Simulation summary

Compound, Symmetry, System, experimental value, Method, Remark, Result
TiSTe, P-6m2, -, -, rVV10, -, density of states within about 0.2 eV of the Fermi energy 0.810 states/eV per atom; spin polarisation near the Fermi level 21.56 %; largest on-site spin moment 0.141 Bohr magnetons
BaCaAs2, P-6m2, -, -, PBEsol on HSE06 bands + spin-orbit coupling, -, "electron mobility averaged over all directions at room temperature 161.5 cm² V⁻¹ s⁻¹; in-plane (basal) electron mobility at room temperature 82.32 cm² V⁻¹ s⁻¹; electron mobility (∥ c, 300 K) 319.8 cm² V⁻¹ s⁻¹; isotropically averaged hole mobility (T = 300 K) 43.65 cm² V⁻¹ s⁻¹; μh,ab (300 K) 41.37 cm² V⁻¹ s⁻¹; 300 K hole mobility along the crystallographic c axis 48.22 cm² V⁻¹ s⁻¹"
rhombohedral Na3Ag3Sb2, #166, +1% uniaxial strain along [0001], -, vdW-DF2, -, calculated band gap 0.51 eV
triclinic CuAlCOCl4, #2, +1% uniaxial strain along [100], "unstrained CuAlCOCl4 (P-1): volume = 24.41 Å³/atom (298 K, diffraction)", rVV10, -, cell volume per atom 23.0 Å³/atom
orthorhombic ordered In1.5Al0.5NSb, #25, -, -, DFT (PBEsol), -, formation energy per atom 0.09 eV/atom
orthorhombic BaSeI, #71, -, -, PBEsol+D3(BJ), -, minimum optical phonon frequency ω_min at the Γ point (imaginary modes negative) 37.64 1/cm
K2LiAlH6, Fm-3m, -0.8% biaxial strain in the (001) plane, -, PET-OMat-S (machine-learned potential), -, ΔE vs. the undeformed cell 0.204 meV atom⁻¹; mean in-plane normal stress in the tension-positive convention -0.376 GPa
cubic MgHfPtPd, #216, -, -, vdW-DF-cx, doubtful: it includes the strain energy of another functional's geometry, formation energy per atom -0.87 eV/atom
rhombohedral ZrS2, #166, -, -, r2SCAN+D3(BJ), -, cell volume per atom 23.3 Å³/atom
triclinic ordered InAl0.5Ga0.5BP3, #1, -, -, DFT (PBEsol), -, cell volume per atom 18.3 Å³/atom
trigonal Ta4Zr2C3, #156, -, -, rev-vdW-DF2, -, density of states within about 0.2 eV of the Fermi energy 0.729 states/eV per atom
monoclinic Ba2Bi2O2Se3, #12, -, -, hybrid DFT (HSE06), -, maximum phonon frequency at Γ (simulation cell) 557.0 1/cm
rhombohedral Li2OsCl6, #148, -, -, rVV10, -, elastic stiffness constant C13 9.48 GPa; elastic stiffness constant C33 30.44 GPa; elastic stiffness constant C44 6.76 GPa; largest on-site spin moment 1.270 Bohr magnetons; Poisson's ratio (Hill) 0.274
cubic MgRh2In, #225, -, -, DFT (r2SCAN), -, density of states within about 0.2 eV of the Fermi energy 0.317 states/eV per atom; mean carrier speed at the Fermi energy 7.319 10⁵ m/s
hexagonal KAlPH, #186, -, -, AM05, -, effective mass of electrons 0.41 m₀
NbSiP, P4/nmm, -, -, DFT (r2SCAN), -, cell volume per atom 15.2 Å³/atom